Simulation summary

Within PBE+D3(BJ), Hf₂P₃I₃ (space group Pm) is found to have a N(E) within ~0.2 eV of E_F of 0.175 states/eV per atom. Experimentally, SiC (R3m) has a volume of 10.33 Å³/atom (diffraction). SiC (space group P-6m2) was studied in rev-vdW-DF2, where its volume equals 13.8 Å³/atom. Within DFT-PBE, the (11-20) surface of Sc3InN4 (space group R-3m) (6.5 Å film) is found to have an EA of 3.06 eV. A sheet of MgZnCl4 (space group C2/m) (2 layers) was studied in PBE+D3(BJ), where its EA equals 3.37 eV. Within DFT-r2SCAN, LaY₃N₄ (space group Pm-3m) is found to have a D_calc of 6.086 g/cm³, a mean NN distance of 2.506 angstrom, an a-axis lattice constant of 5.013 angstrom, a mean separation ⟨d⟩ between lanthanum and its 6 closest neighbors of 2.506 angstrom and a mean separation ⟨d⟩ between yttrium and its 6 closest neighbors of 2.506 angstrom. A neutral Ge vacancy (site 2 of 2) in Ge2SiN4 (space group Cc) (28-atom cell, from the pure elements) was studied in DFT-PBE, where its formation energy equals 7.62 eV. Within SevenNet-0 (machine-learned potential), a neutral Pt-on-Ge antisite defect (PtGe) in Ti₂Pt₂SiGe (space group P-4m2) (relative to the pure elements, supercell of 24 atoms) is found to have a formation energy of 0.69 eV. Experiment gives K (Im-3m) a mean surface energy of 0.12 J/m². Within DFT-PBE, a (111)-oriented surface of body-centered cubic K (10.6 Å thick film) is found to have a surface energy per unit area of 0.14 J/m^2. A B-for-C substitution (BC) in LiC (space group Immm) (substitution level 1/16) was studied in DFT-HSE06, where its computed energy of the lowest unoccupied state relative to the highest occupied state equals 2.194 eV, its total magnetization of the cell equals 1 Bohr magnetons and its largest on-site spin moment equals 0.375 Bohr magnetons. A neutral Te vacancy in a sheet of GaGeTe (24-atom cell) was studied in DFT-PBE (remark: doubtful), where its EA equals 4.40 eV. A film with its surfaces parallel to the (111) planes of Co (thickness ≈ 8 Å, Rh substituted for the outermost Co) was studied in DFT-PBE, where its magnetization M equals 1.15 Bohr magnetons per atom. Within DFT-PBEsol, a (110)-oriented surface of Mn₂AuAl (space group Pmmm) (4.5 Å thick film) is found to have a surface energy per unit area of 1.53 J/m^2. Within DFT (LDA), SnSiGe₂S₄Se₄ (space group Pm) (remark: doubtful) is found to have a N(E) within ~0.4 eV of E_F of 0.158 states/eV per atom. Neutral B at an interstitial site (Bᵢ) in fluorite-type CoSi₂ (relative to the pure elements, supercell of 48 atoms) was studied in DFT-PBE (remark: doubtful: it includes the strain energy of another functional's geometry), where its formation energy equals 1.33 eV. TaWMo₂ (space group Fm-3m) was studied in DFT-PBE, where its a-axis lattice constant equals 6.400 angstrom. Within DFT-PBE, NaLiSn4As4 (space group P2/m) is found to have a mean separation ⟨d⟩ between sodium and its 6 closest neighbors of 3.041 angstrom and a mean separation ⟨d⟩ between lithium and its 6 closest neighbors of 2.950 angstrom. An In-for-Cd substitution (InCd) in CdCl₂ (space group C2/m) (substitution level 1/12) was studied in PBE+D3(BJ), where its ΔE_sub equals 0.94 eV. HfSnSiGeO₈ (space group I-4m2) was studied in DFT-r2SCAN, where its a-axis lattice constant equals 6.556 angstrom and its c-axis length equals 6.182 angstrom. A neutral Au monovacancy (VAu) (next to 6 Ag and 6 Au) in Ag₃Au₅ (space group I4/mmm) (periodic cell with 32 atoms) was studied in optB88-vdW, where its N(E) within ~0.4 eV of E_F equals 0.259 states/eV per atom. Within DFT-PBEsol, a (010)-oriented surface of ordered In₀.₅Ga₀.₅N (space group R-3m) (6.4 Å thick film) (remark: doubtful: it includes the strain energy of another functional's geometry) is found to have a surface energy per unit area of 1.53 J/m^2. Within DFT-PBEsol, a neutral Si-on-Ge antisite defect (SiGe) (site 1 of 3) in ordered WGe₀.₇₅Si₁.₂₅ (space group Cm) (relative to the pure elements, supercell of 36 atoms) is found to have a formation energy of -0.66 eV. CSi₃ (space group P-4m2) was studied in DFT-PBEsol, where its a-axis lattice constant equals 3.411 angstrom, its c-axis length equals 5.020 angstrom, its D_calc equals 2.736 g/cm³, its mean NN distance equals 2.053 angstrom and its mean separation ⟨d⟩ between carbon and its 4 closest neighbors equals 1.978 angstrom. A neutral Al monovacancy (VAl) (next to 2 As and 2 P) in Al₅PSbAs₃ (space group P1) (periodic cell with 30 atoms) was studied in DFT-HSE06 (remark: doubtful), where its total magnetization of the cell equals 1 Bohr magnetons. Within DFT (LDA), a (110)-oriented surface of 3C-AlN (12.4 Å thick film) (remark: doubtful: it includes the strain energy of another functional's geometry) is found to have a surface energy per unit area of 2.53 J/m^2.